Simulation summary

Co(111) surface (Fm-3m, #225), 16.0 Å thin film by LDA (VWN) (remark: doubtful: it includes the strain energy of another functional's geometry) -> surface energy 2.71 J/m2; vs measured: Co (Fm-3m): mean surface energy 1.95 J/m² (solid at melting point)
IrAuAg2 (Pmm2, #25), v_Ir^{0} defect, 32-site supercell by DFT (PBE) -> mean outward shift of the defect site's first shell of neighbours -0.023 Å, largest shift of a host atom 0.203 Å
NbWSe4 (Cm), sheet, 2 layers by PBE+D3(BJ) -> cleavage energy 0.66 J/m2
Al2S3 (Cc), neutral Cu interstitial, 30-atom cell, S-rich by r²SCAN+D3(BJ)-ATM (remark: doubtful: it includes the strain energy of another functional's geometry) -> defect formation energy 2.14 eV
TaNbSb2(100) surface (Imm2, #44), 5.5 Å thin film by DFT (PBE) (remark: doubtful: it includes the strain energy of another functional's geometry) -> surface energy 1.52 J/m2
Sc3BSn (R-3m, #166) by r2SCAN meta-GGA -> volume 20.2 Å³/atom; vs measured: Sc3BSn (Pm-3m): volume 19.10 Å³/atom (diffraction)
TaNbO5 (Pmc21, #26) by rSCAN (remark: doubtful: it includes the strain energy of another functional's geometry) -> energy of mixing from Ta2O5 and Nb2O5 in the Pbam structure 2.025 meV/atom
corderoite (Hg3S2Cl2), Se_Cl defect, 25% Se substitution by r2SCAN meta-GGA -> lattice constant a 9.033 Å, mean distance from the doped site to its 3 nearest neighbours 2.781 Å, change in volume per atom -0.604 %